First-principles data

ScZrIn (space group I4mm), (100) surface, 4.9 Å film
functional: PBEsol
mean density of states in a window of roughly ±0.2 eV centred on E_F: 1.362 states/eV per atom

Ag3Br3Cl2 (space group Cm)
functional: r2SCAN
mean density of states in a window of roughly ±0.4 eV centred on E_F: 0.425 states/eV per atom
energy of mixing ΔE_mix (reference states: Ag3Cl5 and Ag3Br5, both in space group C2/m): 2.826 meV atom⁻¹

GaNiFe2 (space group I4/mmm)
functional: LDA+SOC
mean density of states in a window of roughly ±0.2 eV centred on E_F: 0.767 states/eV per atom
largest local magnetic moment (spin contribution): 2.023 μB
largest single-atom μ_orb (magnitude): 0.052 μB

GeBi2Te4 (space group R-3m), point defect Hg(Bi), 25% Hg doping
functional: r2SCAN+rVV10
lattice parameter along the a axis: 4.312 Å
cell length c: 41.35 Å
average bond length at the dopant site (6 nearest neighbors): 3.203 Å
ΔV_atom/V_atom: -2.109 %

CsYbI3 (space group Pnma), (100) surface, 8.6 Å film
functional: HSE06
remark: 4f levels left out
IP: 6.79 eV

Cd5ZnS4Te2 (space group Pmm2)
functional: HSE06
computed band gap E_g: 1.37 eV

AlSCl (space group P3m1)
functional: r2SCAN+D3(BJ)
atomic volume: 23.0 Å3/atom

Sr3SiO(001) surface (space group Pnma), d_slab = 3.5 Å
functional: HSE12s
computed band gap E_g: 0.29 eV
experiment: bulk Sr3SiO (Pnma): band gap 0.84 eV (powder, diffuse reflectance)

Mg3HfAu4 (space group P4/mmm), (110) surface, 9.1 Å film
functional: HSE06
remark: doubtful: it includes the strain energy of another functional's geometry
surface energy: 1.09 J/m^2

Sm-type Li(0001) surface, d_slab = 5.0 Å
functional: r2SCAN
computed band gap E_g: 0.00 eV
experiment: bulk Li (R-3m): band gap 0 eV (a metal, no gap)

Pt5S2Se6Te2 (space group Cm), neutral Te vacancy (site 1 of 2), 30-atom cell
functional: HSE06+D3(BJ)
mean density of states in a window of roughly ±0.4 eV centred on E_F: 0.220 states/eV per atom

SnAgBa(100) surface (space group P4/nmm), d_slab = 4.9 Å
functional: PBEsol+SOC
surface energy: 0.62 J/m^2

Ti2NbIn (space group Fm-3m), (110) surface, 11.6 Å film
functional: r2SCAN+rVV10
electron work function: 4.50 eV

IrSi(100) surface (space group P21/c), d_slab = 4.2 Å
functional: r2SCAN
electron work function: 5.25 eV
experiment: IrSi (Pnma): work function 5.08 eV (photoemission in UHV)

GaZnIr (space group P-62m)
functional: PBEsol
formation energy per atom: -0.29 eV/atom

Cu4Ag(101) surface (space group P4/nmm), d_slab = 10.7 Å
functional: PBEsol
electron work function: 4.53 eV